First-principles data

HISS gives Sr3FeSn2O9 (P-3m1) a calculated energy band gap of 0.00 eV.
DFT (PBEsol) predicts that Sc₁₀TaGe₅ (C2/m) (two dopants in close proximity) has a D(E) averaged from about 0.4 eV below to about 0.4 eV above EF of 0.836 states/eV per atom and a binding energy Eb of the defect pair (negative for attraction) of -0.238 eV.
HSE06 hybrid DFT gives a thin film exposing the (100) face of Al₂BP₃ (approximately 7 Å thick, indexed in the unit cell of the ordered structure) an E_vac − E_CBM of 4.47 eV.
HSE06 hybrid DFT gives Sc₅HfZn₆ (010) (Cmmm) (slab thickness = 7.0 Å) a work function Φ of 3.95 eV.
r²SCAN-L predicts that Mg₂LaTaN₄ (Pmn2₁) has a calculated widest band gap in the vicinity of the Fermi level of 2.554 eV and a calculated HOMO-LUMO gap of 2.554 eV.
As measured, bulk PbTe (rock salt, Fm-3m) has a band gap of 0.19 eV (4 K, earlier experiment). DFT (PBEsol) predicts that a (110)-oriented surface of altaite (lead telluride) (slab thickness = 11.4 Å) has a calculated energy band gap of 0.25 eV.
DFT (PBEsol) gives Ta₆Co₇ (R3̄m) a D(E) averaged from about 0.4 eV below to about 0.4 eV above EF of 1.177 states/eV per atom.
HSE06 hybrid DFT gives KICl2 (C2/c) a shortest interatomic distance of 2.553 Å.
TASK gives Sr₂CdSb₂ (100) (Cmc2₁) (slab thickness = 9.5 Å) an E_vac − E_CBM of 1.92 eV.
HSE06 hybrid DFT predicts that a thin film exposing the (101̄0) face of NaSrBi (roughly 7 angstroms thick, using the ordered phase's crystallographic axes, outermost strontium atoms replaced by barium) has a calculated energy band gap of 0.69 eV.
DFT (PBEsol) gives Fe₄Pt₃Ni₇ (P4/mmm) a lattice parameter a of 2.589 Å and a lattice parameter c of 24.63 Å.
HSE06 hybrid DFT predicts that a neutral Ga vacancy in InGa6AlN8 (F-43m) (32-atom cell, from the pure elements) (remark: doubtful: it includes the strain energy of another functional's geometry) has a formation energy E_f of 7.88 eV.
HSE06 hybrid DFT predicts that a neutral Si vacancy (4-fold site) in Ti2PtNiSi2 (R3m) (24-atom cell, from the pure elements) (remark: doubtful: it includes the strain energy of another functional's geometry) has a formation energy E_f of 4.32 eV.
r2SCAN meta-GGA gives neutral K on the Sn site (6-fold site) in KNaSn₂Cl₆ (R3) (cell size N_atoms = 30) (remark: doubtful: the moment doesn't fit the electron count, so bands are partly filled on this k-mesh) a total spin magnetic moment of the cell of 0.778 μ_B and a largest on-site spin moment of 0.226 μ_B.
r²SCAN+SOC gives Sc incorporated on the Y sublattice in LaYSeS (R3m) (1 out of 7) a substitution energy of 0.57 eV.
HSE06 hybrid DFT predicts that Te substituting for Sb (site 4 of 4) in In3AlSb4 (R3m) (1 in 16) has a calculated widest band gap in the vicinity of the Fermi level of 0.502 eV and a calculated HOMO-LUMO gap of 0.000 eV.
r2SCAN meta-GGA gives Ca incorporated on the Ti sublattice in NiAs-type titanium monoselenide (1 out of 18) a substitution energy of -0.42 eV.
Experiment gives Be2Y2SiO7 (P-421m) a = 7.281, c = 4.755 Å (diffraction) and a density of 4280 kg/m³. HSE06 hybrid DFT predicts that melilite-type Be₂Y₂SiO₇ has a lattice parameter a of 7.273 Å, a lattice parameter c of 4.750 Å, a crystallographic density Dx of 4.440 g/cm³, a mean NN distance of 1.706 Å and a shortest interatomic distance of 1.560 Å.
PET-OMat-S (machine-learned potential) gives Y₃Fe₂B₂N₃ (100) (I4/mmm) (slab thickness = 5.1 Å) a surface formation energy of 2.07 J m⁻².
EAM (force field) predicts that Ta₅W (P4/mmm) has an atomic volume of 17.6 A^3/atom.
WC predicts that Co incorporated on the Rh sublattice (site 2 of 2) in BaRh₂Si₂ (P2₁/c) (x_Co = 12.5%) has a D(E) averaged from about 0.4 eV below to about 0.4 eV above EF of 0.357 states/eV per atom.
HSE06 hybrid DFT predicts that neutral Ge on the Mn site in MnGeCl₄ (C2/m) (36-atom supercell, elemental reference states) (remark: doubtful: it includes the strain energy of another functional's geometry) has a formation energy E_f of 2.70 eV.
DFT (PBEsol) predicts that Nb incorporated on the Si sublattice in SiO₂ (silica) (P6₃22) (1 out of 12) has a total spin magnetic moment of the cell of 1 μ_B and a largest on-site spin moment of 0.507 μ_B.
MACE-MPA-0 (machine-learned potential) predicts that a neutral Si vacancy (5-fold site) in CeOsSi3 (I4mm) (25-atom cell, from the pure elements) has a formation energy E_f of 2.26 eV.